Simulation summary

compound & symmetry & case & theory & remark & maximum zone-center phonon frequency (no LO-TO splitting) [cm-1] & experimental value \\
\hline
V3MnAl2C2 & No. 156 & - & PET-OMat-S (machine-learned potential) & without LO-TO splitting & 692 & - \\
Rb2CaMgSb2 & No. 115 & - & GGA-PBEsol & without LO-TO splitting & 219 & - \\
CsLaS2 & P63/mmc & - & GGA-PBEsol & without LO-TO splitting & 262 & - \\
KMg2BO3F2 & No. 155 & - & GGA-PBEsol & without LO-TO splitting & 1273 & - \\
ZnWS4 & No. 13 & - & PET-OMAD-S (machine-learned potential) & without LO-TO splitting & 440 & - \\
Ba2Cd4Si3GeO14 & No. 6 & - & MACE-MPA-0 (machine-learned potential) & without LO-TO splitting & 927 & - \\
RuCu3Al5 & No. 119 & - & PET-OMat-S (machine-learned potential) & without LO-TO splitting & 361 & - \\
La4RhLi3 & Pmm2 & - & r²SCAN & without LO-TO splitting & 332 & - \\
C8H6N2S6 & No. 14 & 1 GPa & r2SCAN+D3(BJ) & without LO-TO splitting & 3174 & - \\
AlPS2 & P2/c & - & PET-OMAD-S (machine-learned potential) & without LO-TO splitting & 433 & - \\
Ti3V3MoMn & No. 148 & - & MACE-MPA-0 (machine-learned potential) & without LO-TO splitting & 271 & - \\
PaRu2In & No. 225 & (001) plane strained biaxially by +1.6% & r²SCAN & without LO-TO splitting & 165 & - \\
V8Re & No. 139 & - & GGA-PBEsol & without LO-TO splitting & 299 & - \\
C20H14F4O4 & P-1 & at 2 GPa & r2SCAN+D3(BJ) & without LO-TO splitting & 3276 & - \\
Sr2AgO2I & No. 166 & - & SevenNet-l3i5+D3(BJ) (machine-learned potential) & without LO-TO splitting & 514 & - \\
lead ferrotantalate & No. 25 & - & MACE-MPA-0 (machine-learned potential) & not the ground state; without LO-TO splitting & 667 & - \\
Ta4WCr3N4 & No. 38 & - & GGA-PBEsol & without LO-TO splitting & 640 & - \\
Sc3Ag3MnSe8 & No. 166 & - & PET-OMat-S (machine-learned potential) & without LO-TO splitting & 260 & - \\
La2TbAg & P4/mmm & - & MACE-MPA-0 (machine-learned potential) & without LO-TO splitting & 94 & - \\
Cd4ZnSeTe4 & No. 119 & - & PET-OMAD-S (machine-learned potential) & without LO-TO splitting & 185 & - \\
carbonyl sulphide & No. 160 & 2 GPa & r2SCAN+D3(BJ) & without LO-TO splitting & 2050 & COS (R3m): highest zone-centre phonon 2004 cm⁻¹ (film, 65 K, infrared transmission at normal incidence) \\
Cs3CrO8 & No. 121 & - & SevenNet-0+D3(BJ) (machine-learned potential) & without LO-TO splitting & 909 & - \\
CoFe7 & Fm-3m & - & EAM (force field) & without LO-TO splitting & 278 & - \\
Lu6Bi2O & No. 225 & - & MACE-MPA-0 (machine-learned potential) & without LO-TO splitting & 138 & - \\
IrAu7 & No. 225 & - & SevenNet-l3i5 (machine-learned potential) & without LO-TO splitting & 132 & - \\
Fe5GaGe2 & No. 139 & - & PET-OMat-S (machine-learned potential) & without LO-TO splitting & 302 & - \\
Na2CdSiS4 & No. 121 & - & GGA-PBEsol & without LO-TO splitting & 525 & - \\
Nb10Pb7 & No. 162 & - & GGA-PBEsol & without LO-TO splitting & 235 & - \\
Ca2Pt2In & No. 71 & - & GGA-PBEsol & without LO-TO splitting & 212 & - \\
Nb3CrC2N2 & P3m1 & - & PET-OMat-S (machine-learned potential) & without LO-TO splitting & 686 & - \\
TiCoCuAl & F-43m & - & GGA-PBEsol & without LO-TO splitting & 322 & - \\
Hf2MoGe2 & No. 127 & - & GGA-PBEsol & without LO-TO splitting & 285 & - \\